{"compound": "In2Al3P5", "space_group": "I-4m2", "method": "DFT (PBEsol)", "remark": "without LO-TO splitting", "highest phonon wavenumber at q = 0 (without LO–TO splitting) [1/cm]": 441}
{"compound": "Sr6SnPbNF", "space_group": "F-43m", "system": "lattice parameters set to Ca6SnPbNF values", "method": "SevenNet-0 (machine-learned potential)", "remark": "without LO-TO splitting", "highest phonon wavenumber at q = 0 (without LO–TO splitting) [1/cm]": 417}
{"compound": "Ca2CuPtN", "space_group": "P4/mmm", "method": "DFT (PBEsol)", "remark": "without LO-TO splitting", "highest phonon wavenumber at q = 0 (without LO–TO splitting) [1/cm]": 741}
{"compound": "Cu2AlBSe4", "space_group": "I-4", "method": "DFT (PBEsol)", "remark": "without LO-TO splitting", "highest phonon wavenumber at q = 0 (without LO–TO splitting) [1/cm]": 549}
{"compound": "SiSe2", "space_group": "Ibam", "system": "at 6 GPa", "method": "DFT-LDA", "remark": "without LO-TO splitting", "highest phonon wavenumber at q = 0 (without LO–TO splitting) [1/cm]": 512, "expt.": "SiSe2 (bulk chain structure of edge-sharing tetrahedra, Ibam) at ambient pressure: highest zone-centre phonon 515 cm⁻¹ (Raman)"}
{"compound": "ZrTiSnS6", "space_group": "P3m1", "method": "HSE06+D3(BJ)", "remark": "without LO-TO splitting", "highest phonon wavenumber at q = 0 (without LO–TO splitting) [1/cm]": 393}
{"compound": "Sr2AgAuPd2Si4", "space_group": "C222", "method": "HSE06 hybrid DFT", "remark": "without LO-TO splitting", "highest phonon wavenumber at q = 0 (without LO–TO splitting) [1/cm]": 355}
{"compound": "ScSi2", "space_group": "P6/mmm", "method": "MACE-MPA-0 (machine-learned potential)", "remark": "without LO-TO splitting", "highest phonon wavenumber at q = 0 (without LO–TO splitting) [1/cm]": 443}